Simulation summary

* W₂MoTaS₈ (P3m1, no. 156): rev-vdW-DF2 (remark: doubtful: it includes the strain energy of another functional's geometry) ΔH_f -1.08 eV/atom
* Ge₇Si (Cm, no. 8): MACE-MPA-0 (machine-learned potential) ΔH_f 0.00 eV/atom
* Sr₂TiGeO₆ (Fm3̄m, no. 225): r²SCAN ΔH_f -3.02 eV/atom
* Li₆ZnS₄ (P6₃mc, no. 186): GGA-PBEsol ΔH_f -1.21 eV/atom
* B2 RuGa (Pm3̄m, no. 221): vdW-DF-C09 (remark: doubtful: it includes the strain energy of another functional's geometry) ΔH_f -0.24 eV/atom; vs measured: formation enthalpy -70.8 kJ/mol (powder, high-temperature direct synthesis calorimetry)
* Ta₃NbO₁₀ (Pmm2, no. 25): GGA-PBEsol (remark: doubtful: it includes the strain energy of another functional's geometry) ΔH_f -2.90 eV/atom
* Ti₅Al₂C₃ (R3̄m, no. 166): PET-OMat-S (machine-learned potential) ΔH_f -0.78 eV/atom
* Mg₄Rh₆Co₃Pd (P6₃/mmc, no. 194): GGA-PBE ΔH_f 0.02 eV/atom